First-principles data

monoclinic Ge6SSe2Te3 (C2/m, #12) / DFT (LDA) / computed direct gap Eg,dir: 0.217 eV
tetragonal CaIn2Te4 (I422, #97) / DFT-PBEsol / computed direct gap Eg,dir: 0.863 eV
orthorhombic Zn3HgS3Se (Amm2, #38) / v2-sregTM / computed direct gap Eg,dir: 1.242 eV
monoclinic Bi3AsS3Te3 (Pm, #6) / GLLB-SC / computed direct gap Eg,dir: 0.846 eV
orthorhombic Ca4TiSiO8 (Cmmm, #65) / vdW-DF2 / computed direct gap Eg,dir: 2.813 eV
cubic BaZrIrAl (F-43m, #216) / DFT-HSE06 / computed direct gap Eg,dir: 0.984 eV / hole effective mass mh* harmonically averaged over directions: 0.182 mₑ
CaAu2GeS2Se2 (C2), +1.2% biaxial strain in the (100) plane / TASK / computed direct gap Eg,dir: 2.108 eV
post-perovskite CaPtO3 / DFT-PBEsol / computed direct gap Eg,dir: 1.282 eV
monoclinic Ag2CdSiS3Te (Cm, #8) / HLE17 / computed direct gap Eg,dir: 1.585 eV
rhombohedral Ba2MgN6C6O6 (R-3, #148) / mBJ / computed direct gap Eg,dir: 5.619 eV
C6H5FN2O2 (P21/c) / HSE06+D3 / computed direct gap Eg,dir: 3.743 eV
orthorhombic indium monosulfide (Pnnm, #58), +1.5% uniaxial strain along [001] / DFT-HSE06 / computed direct gap Eg,dir: 2.612 eV / hole effective mass mh* harmonically averaged over directions: 0.683 mₑ / strain-induced change in total energy: 1.211 meV per atom / uniaxial normal stress (compression negative): 0.996 GPa [expt.: unstrained InS (Pnnm): smallest direct gap = 2.44 eV (single crystal, 300 K, optical measurements)]
monoclinic CsNa2TaSe3O (Cm, #8), at 3 GPa / GW (G0W0@HSE06) / computed direct gap Eg,dir: 4.723 eV
cubic SrMgYTaO6 (F-43m, #216), on the lattice of BaMgYTaO6 / sX-LDA / computed direct gap Eg,dir: 4.364 eV
BaAl2Hf2O8 (P-3) / evGW0@PBEsol / computed direct gap Eg,dir: 6.585 eV
monoclinic Cd2Zn2Se3Te (C2, #5), +1% biaxial strain in the (001) plane, other dimensions held / vdW-DF-cx / computed direct gap Eg,dir: 0.737 eV